Computed values

Compound, Space group, System, measured, Functional, Remark, Result
Mg3PbSe4, "P-43m, no. 215", -, -, PBE0@PBE, -, calculated lowest direct band-gap energy E_dir 3.111 eV
cubic antiperovskite Ca3NSb, -, -, -, PBEsol on HSE06 bands + SOC, -, "spherically averaged electron mobility μ_n (300 K) 189.9 cm²/(V s); μ_n (∥ stress, 300 K) 189.9 cm²/(V s); electron mobility μ_e at 300 K averaged over directions normal to the stress axis 189.9 cm²/(V s); directionally averaged hole mobility at 300 K 273.0 cm²/(V s); μ_h along the stress axis at 300 K 273.0 cm²/(V s); μ_p (⊥ stress, avg., 300 K) 273.0 cm²/(V s)"
NaZnP, F-43m, -, -, r²SCAN, -, volume per atom 18.7 Å^3/atom
NaAsCO, R3m, -, -, SCAN, -, volume per atom 29.1 Å^3/atom
B2 CoAl, -, -1.5% biaxial strain in the (001) plane, -, PET-OMAD-S (machine-learned potential), -, strain energy 4.639 meV per atom; mean in-plane stress (negative in compression) -4.273 GPa
TiAgAl2, "P4/mmm, no. 123", -, -, GGA-PBE, without LO-TO splitting, highest-frequency Γ mode without LO–TO splitting 283 cm-1
ilmenite-type MgGeO3, R-3, at 8 GPa, "MgGeO3 (ilmenite structure, R-3) at ambient pressure: longitudinal speed of sound 7.97 km/s (polycrystal), transverse speed of sound 4.21 km/s (polycrystal)", PET-OMAD-S (machine-learned potential), -, "single-crystal elastic constant C44 98.27 GPa; Poisson's ratio (Voigt–Reuss–Hill average) 0.283; speed of sound (longitudinal, polycrystalline) 8.278 km s⁻¹; transverse sound velocity v_t of the polycrystalline aggregate 4.553 km s⁻¹; θ_D from elastic constants 716.2 K"
marcasite FeTe2, "Pnnm, no. 58", -, volume 21.44 Å³/atom (diffraction), PET-OMAD-S (machine-learned potential), -, volume per atom 20.6 Å^3/atom
MgCd2Te3, P3m1, -, -, DFT-LDA, -, formation enthalpy -0.52 eV atom⁻¹
CrB-type VB, Cmcm, -, -, GGA-PBEsol, -, wavenumber of the lowest-lying optical phonon at the Brillouin zone centre (negative if imaginary) 292.4 cm-1; dimensionless electron–phonon coupling λ_el-ph 0.186; electron mean free path λ (300 K) 15.40 nm
α-Ti, "P63/mmc, no. 194", -, volume 17.66 Å³/atom (diffraction), PW91, -, volume per atom 17.3 Å^3/atom
B2 SrCd, -, -, -, GGA-PBEsol, -, dimensionless electron–phonon coupling λ_el-ph 0.343; electron mean free path λ (300 K) 7.946 nm
C, "Fd-3m, no. 227", -, smallest direct gap 7.3 eV (diamond), HSE06@PBE, -, calculated lowest direct band-gap energy E_dir 6.953 eV
Ta2VN3, P-6m2, -, -, PET-OMat-S (machine-learned potential), -, wavenumber of the lowest-lying optical phonon at the Brillouin zone centre (negative if imaginary) 116.8 cm-1
ZrPdSn, "F-43m, no. 216", -, "density 8.32 g/cm³ (AgAsMg type, powder, X-ray density), a = 6.321 Å (AgAsMg type, powder)", GGA-PBEsol, -, density ρ 8.363 g/cm^3; average nearest-neighbour interatomic distance 2.732 Å; a-axis length 6.310 Å; mean distance between the zirconium site and the 4 closest atoms 2.732 Å
K4Li4TeS3, "I4mm, no. 107", -, -, GGA-PBEsol, doubtful, reciprocal of the direction-averaged inverse hole effective mass 1.032 m0